Simulation summary

| formula | space group | system | functional | remark | result | lab value |
|---|---|---|---|---|---|---|
| CdHgSeTe | P3m1 | -2% biaxial strain in the (0001) plane | SevenNet-l3i5 (machine-learned potential) | - | elastic strain energy 5.399 meV per atom; mean biaxial stress (tension positive) -1.306 GPa | - |
| CsCl-type rhodium aluminide | - | at 3 GPa | GGA-PBE | - | N(E) within ~0.2 eV of E$_{F}$ 0.282 states/eV per atom; mean magnitude of the group velocity on the Fermi surface 5.591 10⁵ m/s | - |
| ZrSi3C2Ge2 | P3m1 | at 6 GPa | rSCAN | - | N(E) within ~0.2 eV of E$_{F}$ 0.386 states/eV per atom | - |
| LaZnPO | P4/nmm | - | SevenNet-0+D3(BJ) (machine-learned potential) | - | single-crystal elastic constant C44 38.97 GPa; VRH Poisson's ratio 0.295; longitudinal sound speed in the polycrystalline material 4.668 km s⁻¹; polycrystalline transverse sound velocity 2.518 km s⁻¹; Debye temperature from elastic wave velocities 322.6 K | - |
| Ti2CoCu | P4/mmm | +2% biaxial strain in the (100) plane, other dimensions held | GGA-PBE | - | magnetic moment per atom 0.10 Bohr magnetons per atom | - |
| Ba$_{2}$Co$_{5}$Si$_{4}$ | Cmce | - | GGA-PBE | - | unit cell dimension a 10.20 Å; lattice constant b 13.14 Å; c 5.498 Å | - |
| Zr$_{3}$Si$_{3}$N$_{8}$ | R3 | -1.2% biaxial strain in the (0001) plane | GGA-PBEsol | - | lattice strain perpendicular to the (0001) planes 0.638 % | - |
| AgCu$_{3}$OS | R3m | - | MACE-MPA-0 (machine-learned potential) | doubtful: it relaxed to a cell whose proportions differ from the given one's by over 8% | E$_{f}$ -0.26 eV/atom | - |
| 2H-MoTe2 | P63/mmc | +1.5% biaxial strain in the (0001) plane | GW (G₀W₀@PBE) | - | calculated E$_{g}$ (direct) 1.184 eV | unstrained MoTe2 (P63/mmc): smallest direct gap 1.03 eV (room-temperature photoluminescence) |
| CsAsF$_{6}$ (cesium hexafluoroarsenate) | R$\bar{3}$ | - | DFT-LDA | - | low-frequency dielectric constant 4.5 | - |
| PbHgSe2 | - | sheet | GGA-PBEsol | - | orientationally averaged effective hole mass (harmonic average) 0.089 m_e | - |
| AuCuSn$_{2}$ | R3 | +1% biaxial strain in the (0001) plane | GGA-PBE | - | N(E) within ~0.4 eV of E$_{F}$ 0.381 states/eV per atom; elastic strain energy 1.590 meV per atom; mean biaxial stress (tension positive) 1.343 GPa | - |
| HfNb$_{2}$N$_{3}$ | I4/mmm | on the lattice of HfZr2N3 | GGA-PBE | - | mean distance between the niobium site and the 6 closest atoms 2.311 Å | - |
| AlB$_{5}$Sb$_{6}$ | Amm2 | - | PBE+D3(BJ) | - | ρ 4.878 g/cm^3; avg. NN distance r$_{NN}$ 2.185 Å; unit cell dimension a 7.198 Å; lattice constant b 3.806 Å; c 20.17 Å; average first-shell bond length around the Sb site 2.179 Å | - |
| GaAlPSb | R3m | -2.25% biaxial strain in the (0001) plane | GGA-PBEsol | - | unit cell dimension a 4.007 Å; c 20.43 Å; ρ 4.375 g/cm^3; avg. NN distance r$_{NN}$ 2.427 Å; smallest first-neighbour distance of gallium 2.423 Å; longest Ga–neighbour distance in the first coordination sphere 2.630 Å | - |
| Sr$_{2}$TiZrO$_{6}$ | P4/mmm | - | GGA-PBE | - | E$_{f}$ -3.20 eV/atom | - |